Simulation summary

[LDA+U] Ge2HfTiO6 (space group Amm2): atomic volume = 13 Å³/atom
[DFT (PBEsol)] tetragonal perovskite strontium tin oxide: atomic volume = 13 Å³/atom; vs measured: SrSnO3 (Pnma): volume 13.07 Å³/atom (diffraction)
[MACE-MPA-0 (machine-learned potential)] YAgOTe (space group P3m1, #156) (remark: doubtful: it relaxed to a cell whose proportions differ from the given one's by over 8%): atomic volume = 23 Å³/atom
[PET-MAD-S 1.6 (machine-learned potential)] LaIr₃ (space group R3̄m, #166): atomic volume = 19 Å³/atom